Simulation summary

Calculations on Nb2GaC MAX phase (space group P63/mmc) (+1% uniaxial strain along [0001]) with r2SCAN yield a mean atomic volume of 14.5 Å3/atom.
With PBEsol, we obtain for NbAs2 (space group C2/m) (-3% biaxial strain in the (100) plane) a mean atomic volume of 17.0 Å3/atom. In the lab, unstrained NbAs2 (C2/m) shows a volume of 18.01 Å³/atom (295 K, diffraction).